{"compound": "orthorhombic Bi2I4O13", "space_group": "P2_12_12_1, no. 19", "method": "r²SCAN0", "volume [Å³ per atom]": 15.7, "experimental value": "volume = 15.62 Å³/atom (163 K, diffraction)"}
{"compound": "Th3Si2", "space_group": "P4/mbm", "method": "BEEF-vdW", "volume [Å³ per atom]": 25.7, "experimental value": "volume = 25.50 Å³/atom (diffraction)"}
{"compound": "orthorhombic cesium tetrachloromercurate", "space_group": "Pnma, no. 62", "method": "r²SCAN", "volume [Å³ per atom]": 36.7, "experimental value": "volume = 35.76 Å³/atom (295 K, diffraction)"}
{"compound": "monoclinic Tl3CuNb2Se12", "space_group": "P2_1/c, no. 14", "method": "PBE+D3", "remark": "D3 may have made this false", "volume [Å³ per atom]": 26.4, "experimental value": "volume = 26.09 Å³/atom (175 K, diffraction)"}
{"compound": "hcp scandium", "method": "B3LYP", "volume [Å³ per atom]": 25.1, "experimental value": "volume = 25.00 Å³/atom (diffraction)"}
{"compound": "orthorhombic silver sulphate", "method": "r²SCAN", "volume [Å³ per atom]": 13.7, "experimental value": "volume = 13.40 Å³/atom (diffraction)"}
{"compound": "α-TiPt", "method": "optB88-vdW", "volume [Å³ per atom]": 15.6, "experimental value": "TiPt (Pm-3m): volume = 16.26 Å³/atom (diffraction)"}
{"compound": "SrSeO4", "space_group": "P21/c", "method": "r²SCAN+D4", "volume [Å³ per atom]": 14.4, "experimental value": "volume = 14.52 Å³/atom (diffraction)"}
{"compound": "tetragonal CsAuBr3 perovskite", "space_group": "I4/mmm", "method": "B3LYP", "volume [Å³ per atom]": 40.6}
{"compound": "B20 manganese monosilicide", "space_group": "P2_13, no. 198", "method": "HSEsol", "volume [Å³ per atom]": 12.6, "experimental value": "volume = 11.84 Å³/atom (diffraction)"}
{"compound": "paramelaconite (Cu4O3)", "method": "RPBE", "volume [Å³ per atom]": 12.8, "experimental value": "volume = 12.09 Å³/atom (diffraction)"}
{"compound": "trigonal catangasite", "space_group": "P321, no. 150", "method": "LAK", "volume [Å³ per atom]": 12.6, "experimental value": "volume = 12.34 Å³/atom (293 K, diffraction)"}
{"compound": "fergusonite LaNbO4", "space_group": "C2/c", "method": "PBEsol", "volume [Å³ per atom]": 13.6, "experimental value": "volume = 13.95 Å³/atom (diffraction)"}
{"compound": "cesium silver bismuth chloride double perovskite", "method": "vdW-DF2", "volume [Å³ per atom]": 34.2, "experimental value": "volume = 31.43 Å³/atom (293 K, diffraction)"}
{"compound": "orthorhombic NGO", "method": "PBE", "volume [Å³ per atom]": 12.0, "experimental value": "volume = 11.44 Å³/atom (diffraction)"}
{"compound": "Cr3B4", "space_group": "Immm", "method": "vdW-DF3-opt2", "volume [Å³ per atom]": 7.9, "experimental value": "volume = 8.20 Å³/atom (diffraction)"}
{"compound": "orthorhombic CsCu2I3", "space_group": "Cmcm, no. 63", "method": "SCAN", "volume [Å³ per atom]": 35.1, "experimental value": "volume = 34.94 Å³/atom (diffraction)"}
{"compound": "rock-salt vanadium mononitride", "space_group": "Fm-3m, no. 225", "method": "SCAN", "volume [Å³ per atom]": 8.9, "experimental value": "volume = 8.82 Å³/atom (293 K, diffraction)"}
{"compound": "orthorhombic RbCu2VS4", "space_group": "Ama2, no. 40", "method": "revTPSS", "volume [Å³ per atom]": 23.1, "experimental value": "volume = 22.71 Å³/atom (293 K, diffraction)"}
{"compound": "HoAu3", "space_group": "Pmmn", "method": "r²SCAN", "volume [Å³ per atom]": 19.5, "experimental value": "volume = 19.13 Å³/atom (diffraction)"}
{"compound": "cubic Ni2MnGa", "space_group": "Fm-3m, no. 225", "method": "optB88-vdW", "volume [Å³ per atom]": 12.2}
{"compound": "hexagonal bismuth telluride chloride", "space_group": "P6_3mc, no. 186", "method": "PBE", "volume [Å³ per atom]": 37.4}
{"compound": "B20 rhenium monosilicide", "method": "PBE", "volume [Å³ per atom]": 13.8, "experimental value": "volume = 13.61 Å³/atom (diffraction)"}
{"compound": "diyttrium carbide electride", "space_group": "R-3m, no. 166", "method": "rev-vdW-DF2", "volume [Å³ per atom]": 22.5, "experimental value": "volume = 22.71 Å³/atom (diffraction)"}
{"compound": "alpha-yttrium trialuminide", "method": "PET-MAD (a learned potential that was trained on r²SCAN), at its own relaxed structure and not DFT's", "volume [Å³ per atom]": 19.6}
{"compound": "orthorhombic lithium cesium sulfate", "space_group": "Pnma, no. 62", "method": "LAK", "volume [Å³ per atom]": 15.9, "experimental value": "volume = 16.25 Å³/atom (diffraction)"}
{"compound": "CoP", "space_group": "Pnma", "method": "PBEsol, at 300 K with vibrations, on the crystal relaxed again in that", "volume [Å³ per atom]": 11.2, "experimental value": "volume = 11.66 Å³/atom (diffraction)"}
{"compound": "triclinic Hg7InS6Cl5", "space_group": "P-1, no. 2", "method": "r²SCAN+rVV10", "volume [Å³ per atom]": 25.1, "experimental value": "volume = 25.02 Å³/atom (293 K, diffraction)"}
{"compound": "rock-salt europium(II) selenide", "method": "revPBE+D3", "volume [Å³ per atom]": 26.9, "experimental value": "volume = 29.66 Å³/atom (diffraction)"}
{"compound": "tetragonal Li2TiGeO5", "space_group": "P4/nmm, no. 129", "method": "r²SCAN+rVV10", "volume [Å³ per atom]": 10.6}
{"compound": "cubic AuIn2", "space_group": "Fm-3m, no. 225", "method": "PBEsol", "volume [Å³ per atom]": 23.3, "experimental value": "volume = 22.91 Å³/atom (diffraction)"}
{"compound": "weissbergite (TlSbS2)", "space_group": "P-1", "method": "HSEsol", "volume [Å³ per atom]": 26.3, "experimental value": "volume = 26.66 Å³/atom (diffraction)"}